Calculated properties

r2SCAN+rVV10 predicts that HoInTe2 (space group R-3m) has an atomic volume of 33.0 Å³/atom. the study of a defect in HSE06 (with r2SCAN+rVV10's lattice and size correction) predicts that an indium self-interstitial in InSiTe<sub>3</sub> (space group P-31m, no. 162) has a deepest defect level from the nearest band edge (HSE06) of 0.44 eV. r2SCAN+rVV10 gives Ca<sub>2</sub>ZnSi<sub>2</sub>O<sub>7</sub> (space group P-42<sub>1</sub>m, no. 113) an atomic volume of 12.5 Å³/atom. Measurements on it find a volume of 12.80 Å³/atom (diffraction). r2SCAN+rVV10 gives TlCu<sub>2</sub>Te<sub>3</sub> (space group Cc, no. 9) an atomic volume of 28.4 Å³/atom. r2SCAN+rVV10 gives a (013)-oriented Sr<sub>3</sub>Zn<sub>4</sub>Ge<sub>4</sub> surface (space group Immm, no. 71) an electron work function of 3.09 eV. r2SCAN, initial state alone predicts that Bi<sub>2</sub>SbSe<sub>3</sub> (space group P-3m1, no. 164) (element: Bi) has a mean initial-state E<sub>B</sub>(Bi 4f7/2) of 158.12 eV and an initial-state ΔE<sub>B</sub> of Bi 4f7/2 (max − min over sites) of 0.03 eV. r2SCAN meta-GGA predicts that a neutral N vacancy in Y4Ga2N (space group I4/mmm) has a M<sub>tot</sub>(with vacancy) − M<sub>tot</sub>(pristine) of 0.00 μB. r2SCAN+rVV10 gives Ca<sub>2</sub>Pt<sub>2</sub>Ga (space group C2/c, no. 15) a ρ of 8.62 g/cc, an E<sub>compound</sub> − E<sub>competing</sub> phases of -57 meV/atom, an E<sub>coh</sub> of 4.95 eV/atom and a Fermi-level density of states of 0.29 per eV per atom. r2SCAN+U gives NbMoO<sub>4</sub> (space group Cmmm, no. 65) a shear modulus of elasticity of 84 GPa and a tensile modulus of 223 GPa. r2SCAN meta-GGA predicts that YRh<sub>2</sub>Sn (space group I4/mmm, no. 139) has a magnetic moment per atom of 0.00 Bohr magnetons per atom. r2SCAN+rVV10 predicts that the (110) surface of MgZn2S3 (space group Cmc21) has a surface formation energy of 0.65 J m⁻². r2SCAN+rVV10 predicts that SrZn(CO<sub>3</sub>)<sub>2</sub> (space group R-3, no. 148) has an E<sub>f</sub> of -2.04 eV/atom.